Simulation summary

compound; space group; case; theory; computed band gap [eV]; measured
Pa2CoAl3; P63/mmc; spin-restricted; r²SCAN; 0.00; -
zirconium(III) nitride (ZrN); P63/mmc; -; HSE06; 0.00; ZrN (Fm-3m): band gap 0 eV (a metal, no gap)
YFe10Ge2; I4/mmm; -; r²SCAN; 0.00; -
ordered Mg0.75Zn0.25O; I4/mmm; -; HSE06; 4.40; -
Sr2Fe3RuSi4; P4/nmm; -; r²SCAN; 0.00; -
NiTeO4; P21/c; -; HSE06; 2.82; -
BiFeSiO5; Cc; -; r2SCANh; 2.96; -
Fr8Te3; Pm-3m; -; r2SCAN+rVV10; 0.10; -
Zr3TaTc4C4; Pma2; -; PBEsol; 0.00; -
Y6ZnGe2S14; P3; -; GW (G0W0 from r2SCAN); 3.47; -
Rb3SeS2; Immm; -; HSE06; 2.29; -
AlPO4; P42/m; -; DD-RSH-CAM; 8.75; AlPO4 (phase not stated): optical gap 8.1 eV
ordered K0.5Li1.5TiF6; R-3c; -; HSE06; 7.15; -
MgGe2Bi2; P3m1; -; r2SCAN+rVV10; 0.00; -
MnFeF5; P21/c; -; HSE06; 3.25; -
V2MoO7; P-1; -; r2SCAN+U+rVV10; 0.86; -